PET-MAD-S 1.6 (machine-learned potential) predicts that Sr5PbSe6 (No. 162) has an elastic constant C44 of 29.03 GPa, a Poisson's ratio (Hill average) of 0.267, a longitudinal speed of sound in a polycrystal of 3.935 km/s, a transverse speed of sound in a polycrystal of 2.218 km/s and an elastic Debye temperature of 233.9 K.

rMS-RPBEl predicts that ThSi2-type barium digermanide (No. 141) has a volume of 28.9 Å³ per atom. When it is measured, the volume is 27.76 Å³/atom (diffraction).

DFT-PBEsol gives Ti2InN (No. 166) a volume of 14.1 Å³ per atom.

DFT-r2SCAN gives Mg3Zn2STe4 (No. 160) a volume of 29.6 Å³ per atom.

DFT (LDA) gives LaCoAs (No. 109) (constrained to the LaPtAs lattice) a density of states within about 0.2 eV of the Fermi level of 1.057 states/eV per atom, a spin polarisation near the Fermi level of -32.55 % and a largest spin moment on one atom of 0.532 μB.

mBJ gives Ga3AlN3P (No. 160) (Cm atomic arrangement with 50% mixed pairs) a theoretical band gap of 0.92 eV.

PBEsol+D3 gives Na2InBO4 (I-4) a lowest optical phonon at the zone centre (negative if imaginary) of 134.3 cm⁻¹.

PBEsol+DMFT gives BaTi2GaO6 (No. 8) a largest lasting moment of a d shell in the paramagnet of 0.982 μB and a largest instantaneous moment of a d shell of 1.388 μB.

SCAN predicts that strontium oxide (SrO) (No. 194) (under biaxial strain of -2% in the (11-20) plane) has a median energy of the optical transitions of 9.162 eV.

DFT-HSE06 predicts that Sn2MoSe2Te4 (No. 156) has a theoretical band gap of 0.00 eV.

PET-MAD-S 1.6+D3(BJ) (machine-learned potential) predicts that Cd4SSe2Te (Pmm2) (at 2 GPa) has a volume of 27.8 Å³ per atom.

DFT-PBEsol gives HfNi7 (No. 187) a transverse speed of sound in a polycrystal of 2.597 km/s and an elastic Debye temperature of 385.4 K.

DFT-r2SCAN predicts that post-perovskite magnesium metagermanate (No. 63) (under biaxial strain of +1% in the (100) plane) has a lattice constant a of 2.804 Å, a lattice constant b of 9.429 Å, a lattice constant c of 7.000 Å, a density of 5.201 g/cm³, a mean distance to the nearest neighbour of 1.938 Å and a shortest distance from Ge to its first shell of neighbours of 1.912 Å. Experiment gives unstrained MgGeO3 (ilmenite, R-3) a density of 4.97 g/cm³.

DFT-r2SCAN gives CsKH2I4 (No. 97) (remark: doubtful) a hole mass (harmonic mean over directions) of 0.922 m_e.

r2SCAN+rVV10 gives Mo3VSe3Te5 (No. 156) (under 3 GPa) a net magnetic moment of 0.08 μB per atom.

rSCAN predicts that Sc2Sn3N4 (P-3m1) has a formation energy of -0.71 eV per atom.

GAM gives LiNbRuSi (No. 216) a formation energy of -0.44 eV per atom.

HISS predicts that LaGa2 (No. 191) (remark: without LO-TO splitting) has a highest zone-center phonon frequency of 256 cm⁻¹.

LAK predicts that Pd3Ga7 (No. 229) (remark: doubtful) has a density of states within about 0.4 eV of the Fermi level of 0.248 states/eV per atom.

DFT-HSE06 gives Hf4N3 (No. 12) (under biaxial strain of -1% in the (001) plane) a density of states within about 0.2 eV of the Fermi level of 0.292 states/eV per atom, an energy relative to the unstrained cell of 3.566 meV/atom and a mean in-plane stress, positive in tension of -4.448 GPa.

rev-vdW-DF2 predicts that InPTe (No. 12) (remark: doubtful: differences from other cells or methods may come from unequal k-meshes, smearings or other settings) has a lowest optical phonon at the zone centre (negative if imaginary) of -52.14 cm⁻¹.

GW (G₀W₀@r2SCAN) gives SrAg2SiS3Se (No. 1) a theoretical band gap of 1.68 eV.

r2SCAN+rVV10 gives arsenic trifluoride (AsF3) (No. 40) a theoretical band gap of 5.85 eV.

GFN1-xTB (tight binding) predicts that NiCu7 (No. 139) has a lowest optical phonon at the zone centre (negative if imaginary) of 72.06 cm⁻¹.

DFT-r2SCAN gives WCuAl (No. 74) a formation energy of -0.12 eV per atom.

DFT-PBEsol gives UAg2Ge2 (No. 139) a density of 10.55 g/cm³, a mean distance to the nearest neighbour of 2.638 Å, a lattice constant a of 4.050 Å, a lattice constant c of 11.49 Å and a mean distance from the Ag site to its 4 nearest neighbours of 2.620 Å.

DFT (LDA) gives KGaSiS4 (C2) (remark: doubtful: it includes the strain energy of another functional's geometry) an energy relative to the I-4 order with 100% unlike pairs of 30.93 meV/atom.

CHGNet 0.3.0+D3(BJ) (machine-learned potential) predicts that CsKIn2F6 (No. 146) (under biaxial strain of +1.6% in the (10-10) plane) has an energy relative to the unstrained cell of -2.440 meV/atom and a mean in-plane stress, positive in tension of 0.098 GPa.

DFT-HSE06 predicts that NbCo6Cu5 (No. 65) (remark: doubtful: it relaxed to a cell whose proportions differ from the given one's by over 8%) has a theoretical band gap of 0.00 eV.

SevenNet-0 (machine-learned potential) predicts that V4Fe4Zn3Cu (No. 107) has a formation energy of -0.12 eV per atom.

DFT-r2SCAN predicts that Hf4AuGeC2 (No. 187) ((0001)-plane biaxial strain: +3%, cell clamped out of plane) has a theoretical band gap of 0.00 eV.

DFT-r2SCAN predicts that Ga2Al3P5 (R3m) (+3.6% uniaxial strain along [11-20]) has a volume of 20.8 Å³ per atom.